First-principles data

formula & symmetry & functional & result & experiment \\
\hline
rhombohedral antimony triselenide & - & r2SCAN+rVV10 & E$_{form}$ -0.27 eV atom⁻¹ & Sb2Se3 (Pnma): formation enthalpy -128 kJ/mol, or -0.265 eV per atom (at 298.15 K, by direct synthesis calorimetry) \\
Ba$_{24}$Zr$_{3}$RuO$_{31}$S & No. 99 & r²SCAN & E$_{form}$ -2.83 eV atom⁻¹ & - \\
MgRhVO$_{4}$ & No. 74 & SCAN & volumetric mass density 5.32 g/cm^3 & - \\
Mn$_{3}$AlC & No. 63 & r²SCAN & E$_{form}$ -0.19 eV atom⁻¹ & - \\